Calculated properties

DFT (r2SCAN) run on tetragonal SnGeSi₄ in I-4m2, +1.2% shear strain between [110] and [001] (remark: without LO-TO splitting) finished: top zone-centre optical mode = 467 1/cm
DFT (r2SCAN) run on cubic ScPtCuZn in F-43m (remark: without LO-TO splitting) finished: top zone-centre optical mode = 255 1/cm
mBEEF run on NiCu2Zn in Fm-3m finished: V/N = 11.6 Å³ per atom [expt.: NiCu2Zn (P4/mmm): volume 12.01 Å³/atom (diffraction)]
DFT-LDA run on tetragonal W₂IrPt in P4/mmm finished: DOS within ~0.2 eV of EF = 0.514 states/eV per atom, mean Fermi velocity ⟨vF⟩ = 5.444 10⁵ m/s, G_VRH = 205.2 GPa, polycrystalline Young's modulus (Hill) = 518.5 GPa, elastic stiffness constant C11 = 531.4 GPa, elastic stiffness constant C12 = 329.0 GPa